Calculated properties

- Mo2N (Pnnm, No. 58): DFT-PBEsol electron-phonon coupling constant λ 0.767, electrons' mean free path at 300 K 3.098 nm
- TiSnPtSe6 (P312, No. 149), pressurized to 1.5 GPa: rVV10 lowest optical phonon at the zone centre (negative if imaginary) -54.87 cm⁻¹
- Cu7Si (Fm-3m), +1% uniaxial strain along [110], other dimensions held: PET-OMAD-S (machine-learned potential) lowest optical phonon at the zone centre (negative if imaginary) 86.37 cm⁻¹
- Cd4Se3O (P-43m, No. 215): DFT-r2SCAN highest zone-centre vibration of the computed cell 356.2 cm⁻¹, energy of mixing from CdSe and CdO in the F-43m structure 64.52 meV/atom
- W3Mo3Al2 (R32): DFT-PBEsol lowest optical phonon at the zone centre (negative if imaginary) 133.4 cm⁻¹, resistivity from phonons at 300 K (in the basal plane) 24.34 μΩ cm, resistivity from phonons at 300 K (along c) 24.20 μΩ cm, electron-phonon coupling constant λ 0.368, electrons' mean free path at 300 K 6.069 nm
- Na3PS4 (Pmn21), on the lattice of Ag3PS4: DFT-r2SCAN (remark: without LO-TO splitting) top optical phonon 589 cm⁻¹ [measured: unstrained Na3PS4 (P-421c): highest zone-centre phonon 570 cm⁻¹ (powder, 100 K, Raman)]
- Hf3Zn (P4/mmm, No. 123): DFT-HSE06 energy of formation -0.09 eV per atom
- TiCoPtGa (I-4m2, No. 119), pressurized to 4 GPa: DFT-HSE06 volume 13.2 Å³ per atom
- CdAl4As4S (R3m, No. 160), +1% (10-10) biaxial strain: DFT-PBEsol strain normal to the (10-10) plane -0.734 %
- CdN6 (C2, No. 5), pressurized to 15 GPa: PET-OMAD-S (machine-learned potential) volume 10.2 Å³ per atom
- Ba2Co3IrAs4 (C222, No. 21): PET-OMat-S (machine-learned potential) energy of formation -0.61 eV per atom
- BaFeZnF6 (P312, No. 149): DFT-r2SCAN (remark: doubtful: the result may have an error that comes from the set-up or the analysis) lowest optical phonon at the zone centre (negative if imaginary) -597.4 cm⁻¹